Simulation summary

We ran RPBE on monoclinic WO₂ and found that its W spin moment is 0.00 μB. When alpha-NbO₂ is calculated with HSEsol, the shear modulus of a randomly oriented polycrystal is 101 GPa, the polycrystalline elastic modulus E is 269 GPa, the Poisson's ratio (polycrystalline average) is 0.328, the stiffness matrix element C11 is 460 GPa, the stiffness matrix element C12 is 106 GPa and the stiffness matrix element C13 is 194 GPa. As measured, it has a shear modulus of 97.7 GPa (tetragonal, 298 K, Hill average from single-crystal constants, ultrasonic pulse), a Poisson's ratio of 0.319 (tetragonal, 296 K, Hill average from single-crystal constants, ultrasonic pulse), a C11 of 433 GPa (single crystal, 293 K), a C12 of 93 GPa (low-temperature phase (distorted rutile), at low temperature) and a C13 of 171 GPa (single crystal, 293 K). When orthorhombic OsSb₂ (Pnnm) is calculated with RPBE, the calculated minimum direct band gap is 0.76 eV. We ran PBEsol on monoclinic MgWO₄ and found that its total (electronic + ionic) dielectric constant is 14. In the lab, MgWO4 (P2/c) shows a static permittivity of 18 (298 K, eps11 component, 5-500 kHz). When Heusler Pd₂HfAl (Fm3̄m) is calculated with optB88-vdW, the E_form is -0.8 eV atom⁻¹. We ran PBE0 on Mg3(BO3)2 (Pnnm) and found that its a-axis lattice constant is 4.496 Å, its unit-cell parameter b is 5.394 Å and its cell parameter along the c axis is 8.416 Å. Experimentally, it has a = 4.497, b = 5.398, c = 8.416 Å (diffraction, on the paper's own axes). When rock-salt PbTe is calculated with rev-vdW-DF2, the Γ-point TO mode frequency is 38.3 1/cm. In experiments on PbTe (Fm-3m), the zone-centre TO phonon is 32 cm⁻¹. When luberoite (Pt₅Se₄) is calculated with PBE, the V/N is 19 Å^3/atom. Experimentally, Pt5Se4 (P21/c) has a volume of 18.35 Å³/atom (diffraction). When Fe3P (I-4) is calculated with PBE+U, the stiffness matrix element C33 is 168 GPa, the stiffness matrix element C44 is 33.2 GPa and the stiffness matrix element C66 is 35.3 GPa. When C-type Dy₂O₃ (single point on the r2SCAN geometry) is calculated with B3LYP (remark: 4f levels left out), the calculated minimum direct band gap is 5.93 eV. Measurements on it find a band gap of 4.9 eV. We ran r2SCAN+rVV10 on Rh (Fm-3m) and found that its stiffness matrix element C33 is 464 GPa, its stiffness matrix element C44 is 205 GPa and its stiffness matrix element C66 is 205 GPa. Measurements on it find a C44 of 184 GPa (fcc, 300 K). When YbAs (Fm-3m) is calculated with revPBE+D3, the shear modulus of a randomly oriented polycrystal is 34.1 GPa, the polycrystalline elastic modulus E is 87.2 GPa, the Poisson's ratio (polycrystalline average) is 0.278, the stiffness matrix element C11 is 179 GPa, the stiffness matrix element C12 is 8.4 GPa and the stiffness matrix element C13 is 8.4 GPa. Measurements on it find a C11 of 250.5 GPa (NaCl structure, single crystal, Brillouin scattering) and a C12 of 147.8 GPa (NaCl structure, single crystal, Brillouin scattering). When orthorhombic CeTe₃ (Cmcm) is calculated with vdW-DF3-opt2, the vL is 3.24 km/s, the shear wave velocity is 1.81 km/s and the Debye temperature (ΘD) is 185 K. We ran r2SCAN, harmonic on anatase TiO₂ (I4₁/amd) and found that its top Γ-point phonon frequency ν_max with the long-range dipole-dipole (LO-TO) correction is 860 1/cm. When hcp Gd is calculated with r2SCAN+D3, the shear modulus of a randomly oriented polycrystal is 26.3 GPa, the polycrystalline elastic modulus E is 64.3 GPa, the Poisson's ratio (polycrystalline average) is 0.224, the stiffness matrix element C11 is 78.2 GPa, the stiffness matrix element C12 is 27.0 GPa and the stiffness matrix element C13 is 14.9 GPa. When it is measured, the shear modulus is 21.8 GPa (α, hcp, 300 K), the Young's modulus is 57.3 GPa, the Poisson's ratio is 0.259 (α, 298 K), the C11 is 66.7 GPa (α, hcp, single crystal, 298 K, adiabatic), the C12 is 24.99 GPa (hexagonal, single crystal, 298 K) and the C13 is 20.7 GPa (hexagonal, single crystal, 298 K). When distorted inverse spinel LiCuVO₄ is calculated with r2SCAN+U, the a-axis lattice constant is 5.647 Å, the unit-cell parameter b is 5.760 Å and the cell parameter along the c axis is 8.740 Å. Measurements on it find a = 5.662, b = 5.809, c = 8.758 Å (diffraction, on the paper's own axes).